formula, space group, case, functional, remark, result, measured
1T-PtSSe, -, "sheet, number of layers: 1", LDA, -, theoretical band gap 1.4 eV, -
alpha-Li3N, -, -, PBEsol, -, hole mass (harmonic mean over directions) 1.348 m_e, -
ordered Ga0.75Al0.25P, "Amm2, orthorhombic", -, LDA, -, volume 20 Å³/atom, -
MgHg2Te3 (100) surface, "I-4m2, tetragonal", d_slab = 9.2 Å, HSE06@PBE, -, theoretical smallest direct gap 1.663 eV, -
Ti2VMoN2, "Imm2, orthorhombic", -, LDA, doubtful: it includes the strain energy of another functional's geometry, formation energy -1.3 eV/atom, -
defect stannite ZnGa2S4 (101) surface, -, d_slab = 13.9 Å, PBEsol, -, ionization energy 6.3 eV, -
white tin (Sn), -, -, LDA, -, density of states within about 0.2 eV of the Fermi level 0.507 states/eV per atom; mean Fermi velocity 12.30 10⁵ m/s, -
ordered Sb2Se1.5Te1.5, "Cm, monoclinic", "sheet, number of layers: 1", SevenNet-0+D3(BJ) (machine-learned potential), -, cleavage energy 0.5 J/m2, -
SnTe2 (001) surface, "Pa-3, cubic", d_slab = 7.5 Å, LDA, -, ionization energy 4.6 eV, -
Ti2Te2P, -, sheet, r2SCAN, -, density of states within about 0.4 eV of the Fermi level 0.386 states/eV per atom, -
rock salt AlN (110) surface, -, d_slab = 11.5 Å, PBEsol, -, electron affinity 3.4 eV, "AlN (phase not stated): electron affinity = 1.9 eV (clean surface, approximate)"
TaNbN2, -, "(010) film, about 12 Å thick (on the ordered crystal's own axes), with C for the outermost N", PBE, -, mean distance to the nearest neighbour 2.030 Å; height between the outermost atoms 10.03 Å; distance from a replaced site to the nearest atom of the rest of the film 2.015 Å, -
Cd3MgZn2O6 (10-10) surface, "P31m, trigonal", d_slab = 10.1 Å, PBEsol, -, electron affinity 5.0 eV, -
rhombohedral InSe, -, "sheet, number of layers: 1", HSE06, -, theoretical band gap 2.4 eV, "InSe (layered, R3m): band gap = 1.25 eV (few layers, 300 K, photocurrent spectroscopy)"
InS, "P6_3/mmc, hexagonal", "sheet, number of layers: 1", HSE06@PBE, -, theoretical band gap 2.6 eV, "bulk InS (Pnnm): band gap = 1.9 eV (single crystal, 300 K, optical measurements)"
phosgenite-type Pb2CO3Br2, -, "Cl-on-Br substitution (13-fold site), 1 out of 8", PBEsol, -, lattice constant a 8.268 Å; lattice constant c 8.995 Å; mean distance from the doped site to its 13 nearest neighbours 3.499 Å; change in volume per atom -0.900 %, -
TaMoSe3Te, P3m1, "Sb substituting for Te, 1 in 4", LDA, doubtful: it includes the strain energy of another functional's geometry, substitution energy 0.6 eV, -
ordered Ga0.5Al0.5N (11-20) surface, "P3m1, trigonal", d_slab = 9.5 Å, PBE, -, electron affinity 3.6 eV, -
Mg3Cd2ZnSe6, Cm, "P substituting for Se (site 5 of 6), 16.7% P", PBEsol, -, lattice constant a 15.39 Å; lattice constant b 4.122 Å; lattice constant c 10.13 Å; mean distance from the doped site to its 4 nearest neighbours 2.509 Å; change in volume per atom -1.356 %, -
NbWMo2, Cmmm, "(010) surface, 6.7 Å film", PBEsol, -, mean distance to the nearest neighbour 2.690 Å; distance between the film's outermost nuclei 4.646 Å; shortest distance between two atoms 2.659 Å, -
Ga4As3P, P-43m, -, PBE+D3(BJ), -, longitudinal speed of sound in a polycrystal 5.160 km/s; transverse speed of sound in a polycrystal 2.969 km/s; elastic Debye temperature 347.7 K, -
CdSnGe2O7, "C2, monoclinic", -, MACE-MPA-0 (machine-learned potential), -, volume 13 Å³/atom, -
ZnGeN2, "R-3m, rhombohedral", -, PBEsol, -, lattice constant a 2.956 Å; lattice constant c 15.07 Å; density 7.249 g/cm³; mean distance to the nearest neighbour 2.078 Å; mean distance from Ge to its 6 nearest neighbours 2.033 Å, -
ordered Ta0.5Nb0.5C (100) surface, "C2/m, monoclinic", d_slab = 22.4 Å, PET-MAD-S 1.6 (machine-learned potential), -, surface energy 1.5 J/m2, -